{"formula": "rhombohedral ScRh", "sg": "R-3m", "measured": "ScRh (Pm-3m): volume 16.45 Å³/atom (diffraction)", "xc": "rSCAN", "volume [Å³/atom]": 16.6}